Computed values

With PBEsol, we obtain for w-BN (P63mc) (remark: doubtful: it includes the strain energy of another functional's geometry) an E − E(P63/mmc) of -18.28 meV atom⁻¹.
With rVV10, we obtain for Ge2V2Te5 (P-3m1) (-1.5% biaxial strain in the (0001) plane) a net magnetic moment μ of 0.45 μB/atom.
Calculations on CsSnI2Br perovskite (P4/mmm) with RPBE (remark: doubtful: it includes the strain energy of another functional's geometry) yield a formation energy from the elements of -1.06 eV per atom.
With PBEsol, we obtain for a two-dimensional (2D) nanosheet of PbO an electron affinity χ of 2.09 eV.
In experiments on unstrained B6P (R-3m), the refractive index is 2.8 (at 589 nm, in the basal plane, 300 K). Calculations on rhombohedral B6P (R-3m) (ε = +1% along [0001], all other strain components zero) with PBE yield a lowest optical-branch frequency at the BZ center (negative for an imaginary mode) of 328.2 cm-1, a mean clamped-ion dielectric constant of 7.544, a mean long-wavelength refractive index of 2.747 and a Δn (n_e − n_o) of 0.004.
Calculations on orthorhombic Ag4AuCuSn2 (Amm2) (at the lattice parameters of Ni4AuCuSn2) with PBEsol yield a density of states within about 0.2 eV of the Fermi energy of 0.227 states/eV per atom.
Calculations on rhombohedral PbSi5N8 (R-3m) with PBE yield a cell length a of 5.701 Å, a cell length c of 14.39 Å, a density of 5.654 g/cm³, an average nearest-neighbor distance of 1.873 Å, a minimum first-shell coordination distance d_min of N of 1.792 Å and a maximum distance from N to its first-shell neighbors of 2.150 Å.
Calculations on orthorhombic Nb3Ru2Al7 (Fmmm) ((100)-plane biaxial strain: -0.5%) with MACE-MPA-0 (machine-learned potential) yield a strain energy of 0.683 meV atom⁻¹ and an average in-plane normal stress (+ tensile, − compressive) of -1.367 GPa.
Calculations on a sheet of MoO2Br2 (-0.5% biaxial strain in its plane) with optB88-vdW yield an ionization potential of 6.69 eV.
Calculations on tetragonal TaAs (I41md) with PET-OMat-S (machine-learned potential) yield a lowest optical-branch frequency at the BZ center (negative for an imaginary mode) of 121.9 cm-1.
Calculations on trigonal YScIn2Al2N6 (P3m1) with HSE06 yield a computed E_g of 2.57 eV.
With RPBE, we obtain for rhombohedral Al2PAs (R3m) a computed smallest direct gap of 2.045 eV.
When unstrained K2PtC2 (P-3m1) is measured, the highest zone-centre phonon is 1840 cm⁻¹ (powder, Raman). Calculations on K2PtC2 (P-3m1) (+3% uniaxial strain along [11-20], other dimensions held) with PBE (remark: without LO-TO splitting) yield a highest Γ-point phonon frequency of 1775 cm-1.
With HSE06@PBE, we obtain for a two-dimensional (2D) nanosheet of ZrNBr (isotropic in-plane strain of -2%) a computed E_g of 3.37 eV.
Calculations on Mg2Pb3Se5 (I4/mmm) (+1.6% uniaxial strain along [100]) with PET-OMat-S (machine-learned potential) yield a strain energy of 1.140 meV atom⁻¹ and a uniaxial tensile stress (negative in compression) of 0.847 GPa.
With GFN1-xTB (tight binding), we obtain for osbornite (TiN) ((001)-plane biaxial strain: -4.5%) a strain energy of 48.87 meV atom⁻¹ and an average in-plane normal stress (+ tensile, − compressive) of -20.15 GPa.
Calculations on Al4Te2SeS (P3m1) (at 2 GPa) with GW (G₀W₀@PBEsol) yield a computed smallest direct gap of 2.023 eV.
With PET-OMat-S (machine-learned potential), we obtain for WTeO6 (I4/m) a highest zone-center phonon frequency of the computed cell of 957.2 cm-1.
Calculations on monoclinic HgZnGaP2 (P2/m) with PET-OMAD-S (machine-learned potential) (remark: without LO-TO splitting) yield a highest Γ-point phonon frequency of 390 cm-1.
Measurements on unstrained HgBa2Ca2Cu3O8 (P4/mmm) find a = 3.85, c = 15.85 Å (oxygen content 8+δ). With PBEsol, we obtain for HgBa2Ca2Cu3O8 (P4/mmm) (+1.5% biaxial strain in the (100) plane) a cell length c of 16.20 Å, a density of 6.038 g/cm³, an average nearest-neighbor distance of 2.102 Å, a minimum first-shell coordination distance d_min of Ba of 2.724 Å, a maximum distance from Ba to its first-shell neighbors of 2.903 Å and an out-of-plane strain normal to (100) of -0.913 %.
Calculations on tetragonal WSO6 (P4212) with PET-MAD-S 1.6 (machine-learned potential) yield a lowest optical-branch frequency at the BZ center (negative for an imaginary mode) of -581.6 cm-1.
With PBEsol, we obtain for orthorhombic CoNiB (Fmmm) ((100)-plane biaxial strain: -2.4%) a cell length a of 4.244 Å, a cell parameter along the b axis of 6.768 Å, a cell length c of 6.819 Å, a density of 8.710 g/cm³, an average nearest-neighbor distance of 2.077 Å and a minimum first-shell coordination distance d_min of Ni of 2.081 Å.
Calculations on TaSi2C3 (P3m1) with rSCAN yield a density of states within about 0.4 eV of the Fermi energy of 0.190 states/eV per atom.
Calculations on RuCuAg (I4mm) (+1.5% biaxial strain in the (110) plane, other dimensions held) with PET-OMat-S (machine-learned potential) yield a strain energy of 6.083 meV atom⁻¹ and an average in-plane normal stress (+ tensile, − compressive) of 4.273 GPa.
With PBEsol, we obtain for rhombohedral Li2TaNbO6 (R3) ([1-100]–[11-20] shear strain: +1.5%) a computed smallest direct gap of 3.483 eV.
With PBE, we obtain for a two-dimensional (2D) nanosheet of Sn3V2O8 (isotropic in-plane strain of +3.6%) a harmonic average of the effective mass of holes over crystal directions of 1.399 m0, a strain energy of 4.731 meV atom⁻¹ and a mean in-plane stress (σ_xx + σ_yy)/2 (negative in compression) of 0.901 N/m.
Calculations on trigonal InGaSSe (P3m1) ((0001)-plane biaxial strain: -3%) with LDA yield an electron band mass of 0.12 m0.
Calculations on orthorhombic ZnGePAs (I212121) with PBE yield a volume per atom of 21.9 A^3/atom.
With HSE06, we obtain for rhombohedral Sc3PO7 (R3m) a computed E_g of 6.67 eV.
As measured, unstrained AgInS2 (I-42d) has a band gap of 1.87 eV (300 K). Calculations on tetragonal AgInS2 ((110)-plane biaxial strain: -1%) with HSE06@PBE yield a computed E_g of 1.44 eV.
In experiments on Ir (Fm-3m), a = 3.839 Å (293 K) and the density is 22.56 g/cm³ (fcc). Calculations on fcc Ir (Fm-3m) with r2SCAN yield a cell length a of 3.853 Å, a density of 22.31 g/cm³ and an average nearest-neighbor distance of 2.725 Å.
With r2SCAN, we obtain for orthorhombic LaScO3 (remark: doubtful: it includes the strain energy of another functional's geometry) a formation energy from the elements of -3.88 eV per atom.